According to r2SCAN, Zr12ZnAl3 (P4/mmm) has a calculated electronic band gap of 0.00 eV. According to r2SCAN, Co8IrS8 (Fm-3m) has a calculated electronic band gap of 0.00 eV. According to HSE06, NiWO4 (C2/m) has a calculated electronic band gap of 4.72 eV. Experimentally, NiWO4 (P2/c) has an optical gap of 3.0 eV (from a Tauc plot that assumes an indirect gap, at room temperature, by optical absorption, on a platelet of compacted powder). At the HSE06 level, Rb4ZnSi2O7 (P-1) shows a calculated electronic band gap of 4.25 eV. At the HSE06 level, Ba2SnTe2Se2 (P2_1/m) shows a calculated electronic band gap of 1.43 eV. At the HSE06 level, BaTi4S8 (R-3m) shows a calculated electronic band gap of 0.00 eV. At the HSE06 level, LaRuRhSi2 (I-4m2) shows a calculated electronic band gap of 0.00 eV. At the HSE06 level, Rb3Au2I (I4/mmm) shows a calculated electronic band gap of 3.21 eV. According to HSE06, Ba2GeO2S2 (P2_1/m) has a calculated electronic band gap of 4.01 eV. At the r²SCAN+U level, Ba3CdPu2O9 (P321) shows a calculated electronic band gap of 1.95 eV. According to HSE06, PbPu2O6 (C2/m) has a calculated electronic band gap of 3.04 eV. According to HSE06, TlCoOsO6 (P312) has a calculated electronic band gap of 0.00 eV. According to GW (G₀W₀@r²SCAN), Mg2Ta2O7 (P-1) has a calculated electronic band gap of 6.41 eV. According to r²SCAN+U, NH4NaNi3(P2O7)2·2H2O (C2/c) has a calculated electronic band gap of 4.53 eV. At the HSE06 level, K2LiNbO4 (C2/m) shows a calculated electronic band gap of 5.80 eV. At the HSE06 level, ordered BaSb0.5As0.5 (Cm) shows a calculated electronic band gap of 0.28 eV. At the r2SCAN level, CeVO4F (C2/m) shows a calculated electronic band gap of 1.68 eV. According to HSE06, Mn6(PO4)4·H2O (Cc) has a calculated electronic band gap of 4.70 eV. At the HSE06 level, Ba2Cd2As2O (P63/mmc) shows a calculated electronic band gap of 1.01 eV. At the HSE06 level, V2O3F (Cmcm) shows a calculated electronic band gap of 1.99 eV. According to HSE06, Tl2PaNpO6 (I4/mmm) has a calculated electronic band gap of 3.09 eV. At the HSE06 level, C8H5BrN4 (P2_1/c) shows a calculated electronic band gap of 3.97 eV. According to HSE06, AsSe2 (C2/m) has a calculated electronic band gap of 1.08 eV. At the GW (G₀W₀@r²SCAN) level, Ag2Cr2O7 (P-1) shows a calculated electronic band gap of 2.46 eV. At the HSE06 level, Tl2SrPu3O12 (C2/m) shows a calculated electronic band gap of 2.53 eV. At the HSE06 level, Sr3Ce3NpN8 (R-3m) shows a calculated electronic band gap of 2.36 eV. According to HSE06, TlSr2Nb3O10 (P4/mmm) has a calculated electronic band gap of 2.78 eV. According to r²SCAN+U, KCeP4O12 (P2_1/c) has a calculated electronic band gap of 2.03 eV. According to r2SCAN, YAg2GaS4 (P1) has a calculated electronic band gap of 1.15 eV. At the HSE06 level, Na2Ag2PuTe4 (C2/m) shows a calculated electronic band gap of 0.00 eV. According to HSE06, Cs2RbMgF5 (Immm) has a calculated electronic band gap of 7.66 eV. At the HSE06 level, ZrN (P6_3/mmc) shows a calculated electronic band gap of 0.00 eV. In experiments on ZrN (Fm-3m), the band gap is 0 eV (a metal, no gap).